First-principles data

* NiAs-type NbS, at 5 gigapascals: MS2 average volume per atom 15.3 Å³ per atom; vs experimental value: NbS (P63/mmc) at ambient pressure: volume 15.42 Å³/atom (diffraction)
* GeS2 (space group I-42d, no. 122), -3% uniaxial deformation along [001]: DFT (PBEsol) average volume per atom 23.6 Å³ per atom; vs experimental value: unstrained GeS2 (I-42d): volume 22.88 Å³/atom (diffraction)
* HfNi4Hg (space group F-43m, no. 216): HSE06 hybrid DFT average volume per atom 13.2 Å³ per atom
* Ni8As2P (space group C2/m), -1.6% biaxial strain in the (001) plane: DFT (PBEsol) average volume per atom 11.1 Å³ per atom
* CoMn2TaO6 (space group P1, no. 1): SevenNet-0 (machine-learned potential) average volume per atom 11.6 Å³ per atom
* CaNaAuGeS4 (space group C2, no. 5), ε_biax = -1.5% in the (010) plane: HSE06 hybrid DFT average volume per atom 23.4 Å³ per atom
* MoWPt4 (space group C2/m, no. 12), ε_biax = +0.8% in the (100) plane: DFT (PBEsol) average volume per atom 15.1 Å³ per atom
* Au2AgSn4 (space group R-3m), at 1.5 GPa: DFT (PBEsol) average volume per atom 23.0 Å³ per atom
* CO2 (space group C2/c, no. 15): DFT-LDA average volume per atom 13.0 Å³ per atom; vs experimental value: CO2 (Pa-3): volume 14.82 Å³/atom (150 K, diffraction)
* Ba8LaYC10 (space group P4): r2SCAN meta-GGA average volume per atom 23.5 Å³ per atom
* Nb2Ru3Sn2 (space group R3m): DFT (PBEsol) average volume per atom 17.2 Å³ per atom
* CsAgBr2I (space group I4/mmm): r2SCAN meta-GGA average volume per atom 34.7 Å³ per atom
* Zr2TiV6Mn3 (space group Immm, no. 71), +0.5% uniaxial deformation along [001]: HSE06 hybrid DFT average volume per atom 14.1 Å³ per atom
* MoMnFeZn (space group F-43m, no. 216): WC average volume per atom 12.1 Å³ per atom
* VMo5Si2 (space group P-4m2, no. 115): r2SCAN meta-GGA average volume per atom 14.3 Å³ per atom
* Mo4Cr (space group I4/m, no. 87): PET-OMat-S (machine-learned potential) average volume per atom 15.0 Å³ per atom
* MgZr2Pt4Zn (space group R-3m), R-3m order with 100% unlike pairs: DFT (PBEsol) average volume per atom 16.6 Å³ per atom
* AuBi (space group P6_3/mmc, no. 194): HISS+SOC average volume per atom 25.5 Å³ per atom
* Al2TeS4 (space group C2/m, no. 12): DFT-LDA average volume per atom 21.7 Å³ per atom
* BeHgGe2N4 (space group C222): mBEEF average volume per atom 16.2 Å³ per atom
* CaAuP (space group I-4m2): DFT (PBEsol) average volume per atom 20.8 Å³ per atom; vs experimental value: CaAuP (P63/mmc): volume 20.47 Å³/atom (diffraction)
* In4GaP3As2 (space group Imm2, no. 44): DFT (PBEsol) average volume per atom 25.3 Å³ per atom
* Sn3Pb3Se5Te (space group P4mm): DFT (PBEsol) average volume per atom 28.3 Å³ per atom
* Mg4AgAl3 (space group P4/mmm): r²SCAN+SOC average volume per atom 18.7 Å³ per atom
* CaGe2O5 (space group P-1, no. 2): HSE06 hybrid DFT average volume per atom 11.4 Å³ per atom; vs experimental value: volume 11.35 Å³/atom (diffraction)
* CoNi2Al3 (space group P-3m1, no. 164): r²SCAN+rVV10 average volume per atom 11.5 Å³ per atom
* Mn4CoGe (space group Cmmm, no. 65): DFT (PBEsol) (remark: doubtful) average volume per atom 11.1 Å³ per atom
* Mn6In2N (space group P4/mmm): DFT (PBEsol) average volume per atom 12.3 Å³ per atom
* Ti2Co3Al (space group Cmmm, no. 65): r2SCAN meta-GGA average volume per atom 12.7 Å³ per atom
* CuMo8 (space group I4/mmm, no. 139): r2SCAN meta-GGA average volume per atom 15.3 Å³ per atom
* Al5P4As (space group R-3m, no. 166): r2SCAN meta-GGA average volume per atom 16.5 Å³ per atom
* Pb3Zn2S2Te3 (space group Imm2, no. 44): r2SCAN meta-GGA average volume per atom 34.0 Å³ per atom